DFT results

Formula & Space group & Functional & Result & experiment \\
\hline
L10 FePt & P4/mmm & WC & net spin moment 1.64 μB per atom & net moment 1.7 μB/atom \\
Na$_{6}$SO$_{5}$ & P3 & r²SCAN & E$_{f}$ -1.16 eV/atom & - \\